{"formula": "silver sesquioxide", "sg": "No. 43", "case": "-1% (100) biaxial strain", "xc": "r2SCAN", "calculated band gap [eV]": 0.68}
{"formula": "corundum-type Mg₄Ta₂O₉", "xc": "r2SCAN0", "calculated band gap [eV]": 7.02}
{"formula": "MnFe15", "sg": "Pm-3m", "xc": "LAK", "calculated band gap [eV]": 0.00}
{"formula": "ramsdellite TiO2", "sg": "Pnma", "case": "+2% biaxial strain in the (100) plane", "xc": "LDA", "calculated band gap [eV]": 2.38, "experiment": "unstrained TiO2 (anatase, I41/amd): band gap = 3.2 eV (bulk)"}
{"formula": "stannic fluoride", "sg": "No. 15", "xc": "M11", "calculated band gap [eV]": 11.35}
{"formula": "C₇H₄Cl₂O", "sg": "No. 4", "xc": "HSE06+D3", "calculated band gap [eV]": 3.81}
{"formula": "MgTaCo₂", "sg": "No. 225", "case": "same cell size and shape as MgTaRu₂", "xc": "r2SCAN+SOC", "calculated band gap [eV]": 0.00}
{"formula": "As₂S₂Se", "sg": "No. 160", "case": "-0.5% (0001) biaxial strain", "xc": "LAK", "calculated band gap [eV]": 1.02, "experiment": "unstrained As2S2Se (amorphous): optical gap = 2.1 eV"}
{"formula": "Mg₅S₄Te", "sg": "No. 82", "xc": "HSEsol", "calculated band gap [eV]": 3.72}
{"formula": "Cs₄Se₂TeS₃", "sg": "No. 9", "case": "P1 site ordering, fraction of unlike pairs = 62%", "xc": "HSE06", "remark": "doubtful: a label or description may not fit the structure that was computed", "calculated band gap [eV]": 1.87}
{"formula": "Co2Al3", "sg": "I4/mmm", "xc": "PBEsol+DMFT", "calculated band gap [eV]": 0.00}
{"formula": "In3Ga4SbAs6", "sg": "Cm", "case": "+1% biaxial strain in the (001) plane", "xc": "HSE06", "calculated band gap [eV]": 0.27}
{"formula": "AlB₆N₇", "sg": "No. 146", "xc": "r2SCANh", "calculated band gap [eV]": 5.31}
{"formula": "La₂Ni₂SnSiAs₂", "sg": "No. 99", "case": "+0.5% (001) biaxial strain", "xc": "HISS+SOC", "calculated band gap [eV]": 0.00}
{"formula": "RbGdS₂", "sg": "No. 194", "xc": "HSE06", "calculated band gap [eV]": 3.06, "experiment": "RbGdS2 (R-3m): optical gap = 3.86 eV (at room temperature, from photoluminescence excitation spectra, on an Eu-doped single crystal)"}
{"formula": "V₇Ru", "sg": "No. 139", "xc": "HSE06", "calculated band gap [eV]": 0.00}
{"formula": "Sc3Ga2N5", "sg": "I-4m2", "xc": "HSE06", "calculated band gap [eV]": 3.22}
{"formula": "PtNi₇B₄", "sg": "No. 35", "xc": "r2SCAN", "calculated band gap [eV]": 0.00}
{"formula": "α-perfluoromethane", "xc": "HSE06+D3", "calculated band gap [eV]": 11.81}
{"formula": "Cd₃HgTe₄", "sg": "No. 38", "xc": "PBEsol", "calculated band gap [eV]": 0.17, "experiment": "Cd0.75Hg0.25Te (alloy, F-43m): optical gap = 1.03 eV (film, electrodeposited, annealed at 300 C, optical absorption)"}
{"formula": "Cd₂MgZn₃S₆", "sg": "No. 6", "xc": "PBE0-1/3", "calculated band gap [eV]": 4.07}
{"formula": "CdPbF₆", "sg": "No. 148", "xc": "HSE06", "calculated band gap [eV]": 3.68}
{"formula": "Ga₂Al₄P₃Sb₃", "sg": "No. 115", "case": "-3.6% (001) biaxial strain, out-of-plane dimension fixed", "xc": "TASK", "calculated band gap [eV]": 1.00}
{"formula": "Cr₄Cd₂CAs", "sg": "No. 164", "xc": "HSE06", "remark": "not the ground state; doubtful", "calculated band gap [eV]": 0.00}